DFT results

According to r²SCAN+rVV10, NaLiTe (F-43m) has a computed band gap of 3.1 eV.
At the hybrid DFT (HSE06) level, Na1 O2 Sb1 (P21, No. 4) shows a computed band gap of 3.2 eV.
According to evGW0, RbNaTe (P4/nmm) has a computed band gap of 4.0 eV.
As measured, SnS (orthorhombic layered, Pnma) has a band gap of 1.15 eV (80 K, optical absorption). According to vdW-DF-cx, TlI-type SnS has a computed band gap of 0.2 eV.
According to r²SCAN+rVV10, Ga2 Ge1 Ir2 (Pbcn, No. 60) has a computed band gap of 0.0 eV.
At the hybrid DFT (HSE06) level, Rb2PtS2 (Immm) shows a computed band gap of 2.4 eV.
At the hybrid DFT (HSE06) level, Bi1 O12 Pa3 Y2 (Cmmm, No. 65) shows a computed band gap of 2.9 eV.
According to DFT (r2SCAN), In1 Li2 Tl1 (F-43m, No. 216) has a computed band gap of 0.0 eV.
At the r²SCAN+D4 level, SiI2 (R-3m) shows a computed band gap of 1.8 eV.
According to DFT (PBE), VRh (Cmmm) has a computed band gap of 0.0 eV.
At the r²SCAN+rVV10 level, Cu1 Li8 N3 (P6/mmm, No. 191) shows a computed band gap of 0.8 eV.
According to hybrid DFT (HSE06), Bi3 La1 S6 (P21/m, No. 11) has a computed band gap of 1.9 eV.